Computed values

HSE06 run on trigonal RbLiPbCl₆ [P312], (112̄0) surface, 13.2 Å slab finished: ionization energy = 7.42 eV
PBEsol run on monoclinic K₂Li₃Br₅ [C2/m], (010) surface, 4.2 Å slab finished: ionization energy = 6.60 eV
GAM run on HgP2 [Pna21], (100) surface, 9.8 Å film finished: ionization energy = 4.74 eV
PBEsol run on orthorhombic CuNiSbS₃ [P2₁2₁2₁], (010) surface, 3.7 Å slab finished: ionization energy = 5.15 eV
HSE06+D3 run on monoclinic Al₂Se₅ [C2/m], nanosheet, 4-layer finished: ionization energy = 5.91 eV
TASK run on monoclinic HfZr₂S₃Se₃ [Cm], nanosheet, 1L (remark: doubtful) finished: ionization energy = 6.26 eV
r2SCAN run on monoclinic IrAsTe [P2₁/c], (001) surface, 15.5 Å slab finished: ionization energy = 5.03 eV
r2SCAN run on RhPoBr, neutral polonium vacancy defect (Vac_Po) in a sheet, supercell of 36 atoms (remark: doubtful) finished: ionization energy = 5.00 eV
PBEsol run on monoclinic MgHgZnTe₃ [Cm], (010) surface, 4.5 Å slab finished: ionization energy = 5.42 eV
LDA run on tetragonal BaCuSeF [P4/nmm], (100) surface, 6.2 Å slab finished: ionization energy = 3.39 eV; vs observed: BaCuSeF (P4/nmm): ionisation energy 5.17 eV (film, XPS/UPS)
MS-B86bl run on NbPo2H [R3m], sheet, 1 layer finished: ionization energy = 4.21 eV
HSEsol run on Ba3Mg2As4 [C2/m], (010) surface, 9.1 Å film finished: ionization energy = 3.11 eV
mBEEF run on trigonal RbHgBiBr₆ [P312], (112̄0) surface, 3.7 Å slab finished: ionization energy = 6.87 eV
HSE06 run on trigonal CsLiTeCl₆ [P312], (112̄0) surface, 6.6 Å slab finished: ionization energy = 7.31 eV
TASK run on monoclinic Ca₂CdI₆ [C2/m], nanosheet, 1L finished: ionization energy = 7.11 eV
HISS run on monoclinic CsGaSe₂ [C2/c], (001) surface, 11.3 Å slab finished: ionization energy = 5.98 eV